GGA-PBEsol run on Na1 Rh1 Se2 (No. 160) (remark: without LO-TO splitting) finished: highest zone-center phonon frequency = 240 cm-1
GGA-PBEsol run on Cu2 S3 Si1 (No. 36), uniaxial [100] strain of +1% (remark: without LO-TO splitting) finished: highest zone-center phonon frequency = 538 cm-1
r²SCAN run on Mn4Pt3Ni (P4/mmm), on the lattice of Mn4Co3Ni (remark: without LO-TO splitting) finished: highest zone-center phonon frequency = 382 cm-1
PET-OMAD-S (machine-learned potential) run on Y2HfTi3Ir4 (C222), +1.6% uniaxial strain along [100] (remark: without LO-TO splitting) finished: highest zone-center phonon frequency = 318 cm-1
BEEF-vdW run on Ir2Cd3 (P-3m1) (remark: without LO-TO splitting) finished: highest zone-center phonon frequency = 199 cm-1
N12 run on hexagonal WSi2 (No. 180), uniaxial [11-20] strain of +0.8% (remark: without LO-TO splitting) finished: highest zone-center phonon frequency = 418 cm-1; vs lab value: WSi2 (I4/mmm): highest zone-centre phonon = 450 cm⁻¹ (film, Raman scattering)
GGA-PBEsol run on ordered In0.5Al1.5NP (No. 156) (remark: without LO-TO splitting) finished: highest zone-center phonon frequency = 682 cm-1
GGA-PBEsol run on H1 Rb1 Sn1 (No. 11), at the lattice parameters of KSnH (remark: without LO-TO splitting) finished: highest zone-center phonon frequency = 1508 cm-1
GGA-PBEsol run on ordered Cd0.75Hg0.25Te (No. 160), uniaxial [1-100] strain of +2.25% (remark: doubtful: differences from other cells or methods may come from unequal k-meshes, smearings or other settings; without LO-TO splitting) finished: highest zone-center phonon frequency = 153 cm-1
r²SCAN run on cadmoselite (CdSe) (remark: without LO-TO splitting) finished: highest zone-center phonon frequency = 184 cm-1
rigid-ion Morse (force field) run on rutile SnO2 (P42/mnm), +1.6% uniaxial strain along [110] (remark: without LO-TO splitting) finished: highest zone-center phonon frequency = 842 cm-1; vs lab value: unstrained SnO2 (rutile, P42/mnm): highest zone-centre phonon = 776 cm⁻¹ (single crystal, B2g, Raman)
GGA-PBEsol run on As1 Mg1 P1 Sn1 (No. 24) (remark: without LO-TO splitting) finished: highest zone-center phonon frequency = 337 cm-1
MACE-MPA-0 (machine-learned potential) run on Ni2GaSi (P63/mmc) (remark: without LO-TO splitting) finished: highest zone-center phonon frequency = 356 cm-1
LDA run on P1 Sn1 W2 (No. 99) (remark: without LO-TO splitting) finished: highest zone-center phonon frequency = 351 cm-1
r²SCAN run on n = 2 Ruddlesden–Popper Sr3Ti2O7, +1.6% (001) biaxial strain (remark: without LO-TO splitting) finished: highest zone-center phonon frequency = 705 cm-1
PET-OMAD-S+D3(BJ) (machine-learned potential) run on ordered Ga0.8Al0.2As0.6Sb0.4 (No. 160) (remark: without LO-TO splitting) finished: highest zone-center phonon frequency = 366 cm-1